Compound & Symmetry & System & experimental value & Method & Result \\
\hline
V$_{5}$Mg$_{9}$CaO$_{15}$ & Cm, No. 8 & - & - & r2SCAN+U & theoretical least direct gap 2.22 eV \\
GaBiO$_{3}$ & P4mm, No. 99 & - & - & DD-r2SCANH with spin-orbit coupling & excess of the least direct gap over the band gap by DD-r2SCANH 0.82 eV \\
CsMgB$_{3}$F$_{12}$ & R$\bar{3}$, No. 148 & - & - & HSE06 & theoretical least direct gap 10.40 eV \\
V$_{4}$C$_{3}$ & I4/mmm, No. 139 & - & - & r2SCAN & magnetic moment 0.0 μB/atom \\
Mg$_{10}$Bi$_{2}$Te$_{7}$ & Imm2, No. 44 & - & - & HSE06 & theoretical least direct gap 2.11 eV \\
MnHfCa$_{2}$C$_{2}$N$_{2}$ & P6$_{3}$/mmc, No. 194 & - & - & r2SCAN & magnetic moment 0.0 μB/atom \\
CuTe$_{2}$Cl & P2$_{1}$/c, No. 14 & - & optical gap 1.2 eV (single crystal, 298 K, spectral reflectance) & HSE06 & theoretical least direct gap 1.38 eV; theoretical band gap with spin-orbit coupling 1.09 eV \\
ZnFeF5 & P-1 & - & - & r2SCAN+U & volume 13 Å³/atom \\
Mn4AlSnGe & P3m1 & - & - & r2SCAN & volume 16 Å³/atom \\
SnCa$_{2}$S$_{4}$ & Fd$\bar{3}$m, No. 227 & - & - & r2SCAN+rVV10 & formation energy -1.5 eV/atom \\
zinc-blende CdSe & F-43m & - & CdSe (P63mc): volume 28.05 Å³/atom (diffraction) & r2SCAN+rVV10 & volume 28 Å³/atom \\
CoMoMg & Pc, No. 7 & - & - & r2SCAN & volume 16 Å³/atom \\
Pd$_{3}$Mn$_{2}$Mg & Pmmm, No. 47 & - & - & r2SCAN & density 8.32 g/cm³; energy above competing phases 18 meV/atom; cohesive energy 4.00 eV/atom; states at Fermi level 0.23 per eV per atom \\
WV$_{8}$Ge & P2/m, No. 10 & (10$\bar{3}$)-oriented surface & - & r2SCAN & surface energy 2.7 J/m2 \\
ScTa3N6 & Pmc21 & - & - & r2SCAN & magnetic moment 0.0 μB/atom \\
Mn3Zn2Ge5 & P212121 & - & - & r2SCAN & magnetic moment 0.0 μB/atom \\
Th$_{2}$AsON & I$\bar{4}$m2, No. 119 & - & - & r2SCAN+rVV10 & formation energy -2.6 eV/atom \\
GeSb$_{4}$S$_{4}$ & P$\bar{3}$m1, No. 164 & - & - & r2SCAN+rVV10 & volume 26 Å³/atom \\
Zn$_{4}$YGe$_{2}$ & Cmc2$_{1}$, No. 36 & - & - & r2SCAN & formation energy -0.3 eV/atom \\
Al$_{2}$FeY & Cmcm, No. 63 & - & - & r2SCAN & largest atomic moment 2.36 μB; magnetisation 0.33 T; size of the spin polarisation at Fermi level 38 %; lead of parallel spins over the best other order 10 meV per magnetic atom \\
Tc$_{4}$CN & P$\bar{6}$m2, No. 187 & - & - & r2SCAN & volume 11 Å³/atom \\
Pb$_{2}$Ni$_{3}$MnTi$_{4}$Sb$_{2}$ & Cmm2, No. 35 & - & - & PBEsol & bulk modulus 133 GPa \\
Sr$_{2}$BaAs$_{2}$ & P$\bar{3}$m1, No. 164 & - & - & r2SCAN & volume 37 Å³/atom \\
AgMoSi$_{2}$ & P4/nmm, No. 129 & - & - & r2SCAN & volume 14 Å³/atom \\